Simulation summary

| Formula | Space group | System | Theory | Remark | Result | experiment |
|---|---|---|---|---|---|---|
| Ni3RhPt2 | C2/m | (11-2) surface, slab: large | r2SCAN meta-GGA | - | adsorption energy of O by r2SCAN 0.43 eV | - |
| HfZrN2 | R-3m | - | r2SCAN meta-GGA | - | density 10.44 g/cm³; cohesive energy 7.33 eV/atom; states at Fermi level 0.309 per eV per atom | - |
| LaTaO4 | Pna21 | - | r2SCAN meta-GGA | - | density 7.75 g/cm³; energy above competing phases -53 meV/atom; cohesive energy 7.39 eV/atom | - |
| Be3N2 | P63/mmc | - | HSE06 hybrid DFT | - | calculated least direct gap 6.17 eV | Be3N2 (Ia-3): band gap = 3.8 eV (film, ellipsometry) |
| BaGd4Si3O13 | P63 | - | HSE06 hybrid DFT | - | calculated least direct gap 6.20 eV | - |
| ZnSc3N2 | P63/mmc | - | r2SCAN meta-GGA | with most of the surface rearranged | elongation of the equilibrium shape 1.25; flatness of the equilibrium shape 1; mean surface energy of the equilibrium shape 1.34 J/m²; formation energy of a 5 nm particle -1.334 eV per atom; sphericity of the equilibrium shape 0.90 | - |
| VMnCo2 | Fm-3m | (331)-oriented surface | r2SCAN meta-GGA | - | surface energy 2.79 J/m² | - |
| Hf3B3Sb2 | P-3m1 | - | r2SCAN meta-GGA | - | calculated band gap 0.00 eV | - |
| NaBa3CuTe4 | R3m | - | r2SCAN meta-GGA | - | volume 38.2 Å³ per atom | - |
| LiCu2AsS4 | I-4 | - | HSEsol | - | calculated band gap 1.67 eV | - |
| Pt5Al3 | Cmmm | - | r2SCAN meta-GGA | - | shear modulus 81 GPa; Young's modulus 216 GPa | - |
| Nb5Ge3 | P63/mcm | - | r2SCAN meta-GGA | - | formation energy -0.48 eV per atom | - |
| Zn2VReO8 | C2 | - | GW (G0W0@r²SCAN) | - | calculated band gap 5.23 eV | - |
| A-Nd2O3 | - | - | r²SCAN0 | - | density 7.30 g/cm³ | density = 7.24 g/cm³ (hexagonal, 298 K) |
| ScCl3 | P63/mmc | - | r²SCAN+D4 | - | net magnetic moment 0.00 μB per atom | - |
| Zn16SiTe15 | I-43m | - | r²SCANh | - | density 5.54 g/cm³; energy above competing phases 86 meV/atom | - |